Computed values

GW (G0W0@PBEsol) run on NbIrPb (F-43m), on the lattice of NbIrSn finished: computed smallest direct gap = 1.883 eV
PET-OMat-S (machine-learned potential) run on As3 In5 N2 (I-4m2, tetragonal) finished: elastic constant C44 = 36.37 GPa, Poisson's ratio (Hill average) = 0.312, Vickers hardness (empirical estimate) = 4.376 GPa, longitudinal speed of sound in a polycrystal = 4.246 km/s, transverse speed of sound in a polycrystal = 2.217 km/s, elastic Debye temperature = 258.6 K
HSE run on PdAgO2 (Pmmm) finished: lowest optical phonon at the zone centre (negative if imaginary) = 122.7 cm⁻¹
SevenNet-l3i5 (machine-learned potential) run on Co2 Sn3 (P-3m1, trigonal), on the lattice of Co2In3 finished: lowest optical phonon at the zone centre (negative if imaginary) = 54.07 cm⁻¹
DFT-LDA run on C6 Hf5 Nb1 (P-3m1, trigonal) finished: density of states within about 0.4 eV of the Fermi level = 0.214 states/eV per atom
PET-OMat-S (machine-learned potential) run on Ba3 Fe2 S6 (I4/mmm, tetragonal) (remark: not the ground state) finished: shear modulus (Hill average) = 20.25 GPa, Young's modulus (Hill average) = 52.40 GPa, elastic constant C11 = 69.22 GPa, elastic constant C12 = 33.93 GPa, elastic constant C13 = 22.93 GPa, elastic constant C33 = 83.22 GPa
GGA-PBEsol run on Cl6 In1 Mg1 Tl1 (P312, trigonal) finished: computed band gap = 3.20 eV
PET-MAD-S 1.6 (machine-learned potential) run on Zn6S2Te3Se (Cm) finished: lowest optical phonon at the zone centre (negative if imaginary) = 44.95 cm⁻¹
HISS run on WVSi2C4 (P3m1) finished: computed band gap = 0.00 eV
r²SCAN run on chalcopyrite ZnSnP2 (I-42d), -1.5% uniaxial strain along [110] finished: lattice constant a = 5.609 Å, lattice constant c = 11.40 Å, density = 4.556 g/cm³, mean distance to the nearest neighbour = 2.404 Å, shortest distance from Zn to its first shell of neighbours = 2.367 Å, longest distance from Zn to its first shell of neighbours = 2.377 Å [measured: unstrained ZnSnP2 (I-42d): a = 5.65, c = 11.3 Å; unstrained ZnSnP2 (chalcopyrite, I-42d): density = 4.52 g/cm³ (298 K, X-ray)]
GGA-PBEsol run on Cd1 Mg5 O6 (P-6m2, hexagonal), on the lattice of Mg5ZnO6 finished: onset of strong absorption (10 per μm) = 4.573 eV, reflectance at 589 nm = 9.993 %, refractive index at 589 nm = 1.915, extinction coefficient at 589 nm = 0.118, refractive index at 193 nm = 1.954, extinction coefficient at 193 nm = 0.438
r²SCAN run on Sr2Y2AgAuSe2Te4 (Amm2) finished: volume = 28.9 Å³/atom
r²SCAN+rVV10 run on As2 Hg1 Sn1 (I-42d, tetragonal) finished: volume = 28.2 Å³/atom
GGA-PBEsol run on Mo1 O12 Tl6 (R-3, rhombohedral) finished: formation energy = -0.98 eV/atom
mBJ run on Ag1 Cl2 Rb1 (P4/nmm, tetragonal) finished: electron effective mass = 0.51 m_e
SevenNet-0+D3(BJ) (machine-learned potential) run on Ir1 S1 Sn1 (P2_1/c, monoclinic) finished: volume = 18.6 Å³/atom
HSE run on Al4 Ga1 N2 P3 (I-4m2, tetragonal) finished: formation energy = -0.71 eV/atom
MS0 run on Ba2 S1 Se1 Te2 (P1, triclinic), +2.4% biaxial strain in the (001) plane finished: energy relative to the unstrained cell = 6.805 meV/atom, mean in-plane stress, positive in tension = 1.156 GPa
r²SCAN+rVV10 run on Ag1 In1 O4 Zn2 (I-42m, tetragonal) finished: volume = 13.6 Å³/atom
GGA-PBEsol run on Al1 Ga1 Hg1 Se1 Te3 (P1, triclinic) finished: bulk modulus = 32 GPa
r²SCAN run on Al1 Co1 Ge1 (P4/nmm, tetragonal), -1% biaxial strain in the (110) plane (remark: without LO-TO splitting) finished: highest zone-center phonon = 385 cm-1
rSCAN run on Ti3S5Te (P31m) (remark: doubtful: it includes the strain energy of another functional's geometry) finished: formation energy = -1.38 eV/atom
PET-OMat-S (machine-learned potential) run on Ni3 Sc2 Y1 (P4/mmm, tetragonal) finished: lowest optical phonon at the zone centre (negative if imaginary) = 77.39 cm⁻¹
DD-RSH-CAM run on Ag2Ga2S3Te (C2), +3% biaxial strain in the (001) plane, other dimensions held finished: computed smallest direct gap = 2.072 eV
GGA-PBEsol run on Al2 O3 (R3m, rhombohedral), +1.2% biaxial strain in the (10-10) plane finished: volume = 9.3 Å³/atom [measured: unstrained Al2 O3 (R-3c): volume = 8.50 Å³/atom (diffraction)]
GGA-PBEsol run on In2Te (R-3m), at 6 GPa (remark: without LO-TO splitting) finished: highest zone-center phonon = 156 cm-1
MS2 run on Hf5Hg (P4/mmm) finished: density of states within about 0.2 eV of the Fermi level = 1.122 states/eV per atom
HSE run on Br4 F4 K3 Rb1 (Amm2, orthorhombic) finished: longitudinal speed of sound in a polycrystal = 2.960 km/s, transverse speed of sound in a polycrystal = 1.386 km/s, elastic Debye temperature = 157.8 K
vdW-DF run on Cu1 Na1 Se1 (P-6m2, hexagonal) finished: shear modulus (Hill average) = 15.99 GPa, Young's modulus (Hill average) = 41.80 GPa, elastic constant C11 = 95.95 GPa, elastic constant C12 = 48.27 GPa, elastic constant C13 = 7.27 GPa, elastic constant C33 = 46.32 GPa
r²SCAN run on Ca1 Rh2 Sc1 (P4/mmm, tetragonal) finished: resistivity at 300 K = 3.5 μΩ cm
GGA-PBEsol run on Sc2SiGe (Amm2), +2.25% shear strain between [010] and [001] (remark: without LO-TO splitting) finished: highest zone-center phonon = 341 cm-1
GGA-PBEsol run on Sb1 Ta1 Zn2 (I-4m2, tetragonal) finished: density of states within about 0.2 eV of the Fermi level = 0.182 states/eV per atom, mean Fermi velocity = 3.727 10⁵ m/s, shear modulus (Hill average) = 72.98 GPa, Young's modulus (Hill average) = 184.8 GPa, elastic constant C11 = 205.5 GPa, elastic constant C12 = 108.9 GPa